NbZrN2 (P-6m2), N-site O (ON), 1/18 substitution by DFT (r2SCAN) => near-Fermi-level density of states (DOS, window half-width ≈ 0.4 eV) 0.370 states/eV per atom
Ba2CuO3 (Immm), (0 0 1) surface, film thickness 12.9 Å by DFT (r2SCAN) (remark: doubtful: it includes the strain energy of another functional's geometry) => surface energy 0.45 J m-2
In2GaAsSb2 (Imm2), (0 1 0) surface, film thickness 5.7 Å by DFT (PBEsol) => work function 4.92 eV
Ge2SbBiS5 (P3m1), 2D form, 2 monolayers by rev-vdW-DF2 => energy of cleavage 0.33 J m-2
VSSe (P63mc), 2D form, 4 monolayers by DFT-LDA => net spin moment 0.20 μB/atom
R8 Ge, (11-20) surface, 17.5 Å layer with hydrogen surface passivation by DFT (PBE) (remark: doubtful) => work function 4.22 eV
alpha-quartz SiO2, (0001) surface, film thickness 10.9 Å by PW91 => calculated lowest direct bandgap 3.746 eV; vs experiment: bulk SiO2 (P42/mnm): optical gap = 8.75 eV (single crystal, 290 K, optical absorption threshold)
AlNO4 (P21), (1 0 0) surface, film thickness 3.9 Å by DFT-LDA (remark: doubtful: it includes the strain energy of another functional's geometry) => surface energy 0.37 J m-2
ordered Ta0.5Nb0.5S2 (P2/m) by optB88-vdW => near-Fermi-level density of states (DOS, window half-width ≈ 0.4 eV) 0.527 states/eV per atom, largest normal-mode wavenumber at the simulation cell's Brillouin-zone center 371.5 1/cm, TaS2–NbS2 mixing energy (P-3m1 endmembers as reference) -2.505 meV/atom
bcc Fe, (0 0 1) surface, film thickness 7.2 Å by DFT (PBE) => work function 3.90 eV; vs experiment: work function = 4.67 eV ((001) face)
TaW (Pm-3m), (110) surface, 9.2 Å film by DFT-LDA (remark: doubtful: it includes the strain energy of another functional's geometry) => surface energy 3.25 J m-2
MoIrO4 (P21/c) by TPSS => near-Fermi-level density of states (DOS, window half-width ≈ 0.4 eV) 0.298 states/eV per atom, spin polarization P close to the Fermi level 47.42 %, largest local magnetic moment (spin contribution) 1.021 Bohr magnetons
Sc4Zr2TiO12 (R-3) by DFT (r2SCAN) (remark: doubtful: it includes the strain energy of another functional's geometry) => ΔHf -3.67 eV/atom
metacinnabar (HgS), (1 1 0) surface, film thickness 12.5 Å by PET-OMat-S (machine-learned potential) => surface energy 0.16 J m-2
ilmenite MgSnO3, (0001) surface, film thickness 18.8 Å by DFT (PBEsol) => mean nearest-neighbour (NN) spacing 2.019 Å, slab thickness between the outermost nuclei 16.98 Å, closest atom–atom distance 1.900 Å
CdZn2O3 (P63mc), neutral O vacancy (next to 3 Cd and 1 Zn), 48-atom cell, from the pure elements by r2SCAN+D3(BJ)-ATM => defect formation enthalpy ΔHf 2.30 eV
WSSe (R3m), sheet, 3 layers by HSE06@PBE (remark: doubtful) => electron affinity χ 2.95 eV
tr3-CaSi2, (0001) biaxial strain, ε∥ = -1.2% by DFT (PBEsol) (remark: doubtful) => near-Fermi-level density of states (DOS, window half-width ≈ 0.4 eV) 0.230 states/eV per atom
rutile SnO2 (P42/mnm), neutral H interstitial (H_i), Sn-rich case, periodic cell with 24 atoms by DFT-LDA (remark: doubtful: it includes the strain energy of another functional's geometry) => defect formation enthalpy ΔHf 0.22 eV
ordered NiGe0.5Si0.5 (Pmn21) by DFT (PBE) => cell volume per atom 13.0 Å³ per atom
AlVSe4 (C2) by DFT (PBEsol) => cell volume per atom 25.2 Å³ per atom
SrFe2As2 (I4/mmm) by DFT-LDA (remark: doubtful) => near-Fermi-level density of states (DOS, window half-width ≈ 0.2 eV) 0.641 states/eV per atom
Ag3PS4 (Pmn21), (1 0 0) surface, film thickness 3.8 Å by LAK => ionisation energy 5.54 eV
BaSiN2 (Cmce) by DFT (PBEsol) => ΔHf -1.29 eV/atom
β-Sn3N4 (P63/m), neutral Li interstitial, 28-atom cell, N-rich by MACE-MPA-0 (machine-learned potential) => defect formation enthalpy ΔHf -0.96 eV
ordered Mg0.5Zn0.5O (P4/mmm) by vdW-DF-C09 => calculated lowest direct bandgap 2.802 eV; vs experiment: Mg0.5Zn0.5O (alloy, P63mc): band gap = 4.5 eV (film)
ZrSe2 (Pca21), (1 0 0) surface, film thickness 10.0 Å by HSE06@PBE => ionisation energy 4.41 eV; vs experiment: ZrSe2 (P-3m1): ionisation energy = 6.12 eV (single crystal, (001) face, photoemission)
SnSSe, 2D form by DFT (PBE) (remark: doubtful) => ionisation energy 6.42 eV
AuCu3-type ScIn3 (Pm-3m), neutral In vacancy, 32-atom cell by AM05 => near-Fermi-level density of states (DOS, window half-width ≈ 0.4 eV) 0.431 states/eV per atom
Au6Ag (C2/m), (0 0 1) surface, film thickness 12.7 Å by PET-OMAD-S (machine-learned potential) => surface energy 1.20 J m-2
CuO, Bi substituting for Cu in a sheet, 25% Bi by DFT (PBE) => near-Fermi-level density of states (DOS, window half-width ≈ 0.4 eV) 0.370 states/eV per atom
D03-ordered Fe3Al by DFT (PBE) => lattice parameter a 5.736 Å; vs experiment: a = 5.78 Å (DO3, quoted for 25-35 at.% Al)